Li5NBr2 (Immm, No. 71), (001) plane strained biaxially by +3%, remaining dimensions unchanged by HSE06 => computed smallest direct gap 3.313 eV, energy relative to the unstrained cell 6.675 meV/atom, mean in-plane stress, positive in tension 2.055 GPa
Sb2SeS2, 2D slab, -1.5% in-plane biaxial strain by PBEsol => electron affinity 4.3 eV
Hf2Ti2N (Cmmm) by SG4 => bulk modulus 151 GPa
HfNiGe (P4/nmm, No. 129) by PBEsol => density of states within about 0.2 eV of the Fermi level 0.454 states/eV per atom
B3N2As (Fmm2, No. 42) by GFN1-xTB (tight binding) (remark: without LO-TO splitting) => top optical phonon 1270 cm⁻¹
Zr3Ru2Cu (P4/mmm) by r2SCAN => density 8.607 g/cm³, mean distance to the nearest neighbour 2.820 Å, lattice constant a 3.248 Å, lattice constant c 9.861 Å, mean distance from the Ru site to its 8 nearest neighbours 2.821 Å
La2Pt4InSn3 (P-4m2, No. 115) by r2SCAN (remark: doubtful) => density of states within about 0.2 eV of the Fermi level 0.490 states/eV per atom
SrBi2O4 (C2/m, No. 12), at a pressure of 1 GPa by r2SCAN+D3(BJ) => longest distance from O to its first shell of neighbours 2.278 Å, change in volume -3.236 %
NpGa3 (Pm-3m, No. 221) by HSE06 => volume 19 Å³ per atom
SrTaNO2 (Pmc21, No. 26) by HSE06 => onset of strong absorption (10 per μm) 3.923 eV, refractive index at 589 nm 2.399, extinction coefficient at 589 nm 0.001, refractive index at 193 nm 2.252
MnCu4S5 (I-4, No. 82) by MACE-MPA-0 (machine-learned potential) => energy of formation -0.3 eV per atom
MnAu6Ag2 (C2/m, No. 12), (100)-plane biaxial strain: -1.2% by r2SCAN => volume 17 Å³ per atom
Hf3GeC2 (P63/mmc) by PET-MAD-S 1.6 (machine-learned potential) => elastic constant C44 145.6 GPa, Poisson's ratio (Hill average) 0.232, longitudinal speed of sound in a polycrystal 5.255 km/s, transverse speed of sound in a polycrystal 3.104 km/s, elastic Debye temperature 417.9 K
Pd5SnTe2 (I4/mmm, No. 139) by OFR2 (remark: doubtful: it includes the strain energy of another functional's geometry) => energy of formation -0.4 eV per atom
CO2 (Pa-3) by r2SCAN+D3(BJ) => volume 14 Å³ per atom [experiment: volume = 14.82 Å³/atom (150 K, diffraction)]
TiNb2NiCu6 (P4mm, No. 99) by r2SCAN => density of states within about 0.2 eV of the Fermi level 0.759 states/eV per atom
ordered Sc0.25Al0.75N (R3m, No. 160) by HSE06 => lattice constant a 3.165 Å, lattice constant c 31.44 Å, density 3.323 g/cm³, mean distance to the nearest neighbour 1.911 Å, shortest distance from Sc to its first shell of neighbours 2.013 Å, longest distance from Sc to its first shell of neighbours 2.139 Å
Cd4MgSTe4 (R3m, No. 160) by PBEsol => bulk modulus 42 GPa
Y9ZnGa2 (Cmmm) by r2SCAN => density of states within about 0.4 eV of the Fermi level 1.114 states/eV per atom
Rb2Li4UO6 (P-3m1, No. 164) by r2SCAN+D3(BJ)-ATM => volume 14 Å³ per atom
Zn3CuO4 (P-43m) by LDA (remark: doubtful: the average over energy may be far from the value at the Fermi level itself, and can even change the other way) => density of states within about 0.2 eV of the Fermi level 0.654 states/eV per atom
HgSnZnSe3 (P3m1, No. 156) by WC (remark: doubtful: it includes the strain energy of another functional's geometry) => energy of formation -0.3 eV per atom
Ta3Nb2CrC6 (P3m1, No. 156) by LDA => net moment 0.1 μB per atom
CeNi (Cmcm) by PBEsol+SOC => density of states within about 0.2 eV of the Fermi level 2.701 states/eV per atom, mean Fermi velocity 1.208 10⁵ m/s